DFT-LDA predicts that the (110) surface of NiCuTe [F-43m] (4.1 Å thick film) has a vacuum work function of 4.87 eV.
DFT (PBEsol) gives Va_Al^{0} (site 1 of 3) in Sr2Pt3PdAl4 [P-4m2] (pure-element reservoirs, 30-atom supercell) a formation energy E_f of 2.19 eV.
TASK gives CaAg2SiSe4 [I222] a calculated direct band gap of 1.608 eV.
DFT (PBEsol) predicts that Mn5Fe2Ni3 [P4/mmm] has an average volume per atom of 11.3 Å³ per atom.
HSE06 hybrid DFT predicts that Va_O^{0} (site 2 of 3) in Ba2Ir3O8 [C2/m] (pure-element reservoirs, 26-atom supercell) (remark: doubtful: it includes the strain energy of another functional's geometry) has a formation energy E_f of 3.14 eV.
BEEF-vdW predicts that Mo substituting for W in WNi4 [I4/m] (16.7% Mo) has a density of states within about 0.4 eV of the Fermi energy of 1.001 states/eV per atom.
r2SCAN meta-GGA predicts that the (001) surface of Ag2GeS3 [P2_1/c] (11.7 Å thick film) has an electron affinity (EA) of 3.73 eV.
r2SCAN meta-GGA gives I_Te (site 1 of 2) in Sn5Te6 [C2/m] (1-in-18 replacement) a unit cell dimension a of 7.649 Å, a length of lattice vector b of 13.34 Å, a cell length c of 7.678 Å, an average distance from the dopant site to its 5 nearest neighbors of 3.324 Å and a relative change in volume per atom of 1.430 %.
r²SCAN+SOC predicts that La2Pd4ZnAl3 [C222] has a density of states within about 0.4 eV of the Fermi energy of 0.640 states/eV per atom.
MACE-MPA-0 (machine-learned potential) predicts that Pd3Sn4 [P-1] has an average volume per atom of 21.2 Å³ per atom.
DFT (PBEsol) gives a neutral Cu vacancy in Mg3Y3AuCu2 [P31m] (27-atom cell) a density of states within about 0.4 eV of the Fermi energy of 0.828 states/eV per atom.
r2SCAN meta-GGA predicts that Cu_i^{0} in Pb6SnS7 [Immm] (28-site supercell) has a calculated largest energy gap near the Fermi level of 0.429 eV and a calculated occupied-unoccupied gap of 0.000 eV.
DFT (PBEsol) gives P_Si in ordered Sn0.125Ge0.75Si0.125 [Pm] (dopant: P, 25%) a calculated occupied-unoccupied gap of 0.000 eV.
DFT (PBEsol) gives Ga_Ge (site 2 of 3) in ZrMn6Ge6 [P6/mmm] (dopant: Ga, 16.7%) a density of states within about 0.4 eV of the Fermi energy of 0.630 states/eV per atom, a near-EF spin polarization of 25.47 %, a total magnetization of the cell of 11.32 μ_B and a maximum atom-resolved spin moment of 1.999 μ_B.
DFT (PBEsol) predicts that Fe4PdPtB4 [P4/m] has an enthalpy of formation of -0.20 eV atom⁻¹.
HSE06 hybrid DFT predicts that Va_Sc^{0} in ScNi4Au [F-43m] (pure-element reservoirs, 24-atom supercell) (remark: doubtful: it includes the strain energy of another functional's geometry) has a formation energy E_f of 5.51 eV.
DFT (PBEsol) predicts that Sb_Pb (next to 5 S and 1 Se) in ordered PbS0.75Se0.25 [Fmm2] (1-in-16 replacement) has a unit cell dimension a of 8.366 Å, a length of lattice vector b of 11.89 Å, a cell length c of 8.465 Å, an average distance from the dopant site to its 6 nearest neighbors of 2.849 Å and a relative change in volume per atom of -0.386 %.
v2-sregTM gives the (11-20) surface of NbW2AlN4 [P3m1] (7.5 Å thick film) a density of states within about 0.2 eV of the Fermi energy of 0.216 states/eV per atom.
DFT (PBEsol) predicts that the (11-20) surface of Ta4GaGeC2 [P-6m2] (7.9 Å thick film) has a vacuum work function of 4.13 eV.
r2SCAN meta-GGA predicts that a 2D slab of Mg2Al2S2Se3 has an electron affinity (EA) of 2.92 eV.
r2SCAN meta-GGA gives Mn2FeGeN [I4/mcm] (remark: doubtful: a missing or small moment may come from starting with too little spin, or none) a unit cell dimension a of 5.219 Å, a cell length c of 7.517 Å, a density of 8.187 g/cm3, a nearest-neighbor distance averaged over all atoms of 1.982 Å and an average distance from Fe to its 2 nearest neighbors of 1.879 Å.
HSE06 hybrid DFT gives Ba2CuSi2O7 [P-42_1m] an average volume per atom of 15.3 Å³ per atom. Measurements on Ba2CuSi2O7 (P-421m) find a volume of 15.19 Å³/atom (diffraction).
r²SCAN+rVV10 predicts that 8H-carborundum has a calculated largest energy gap near the Fermi level of 2.098 eV and a calculated occupied-unoccupied gap of 2.098 eV. In experiments on it, the band gap is 2.86 eV (8H, indirect, exciton gap).
SOGGA predicts that the (11-20) surface of PdCu2Sn2 [P-6m2] (4.4 Å thick film) has a density of states within about 0.2 eV of the Fermi energy of 0.408 states/eV per atom.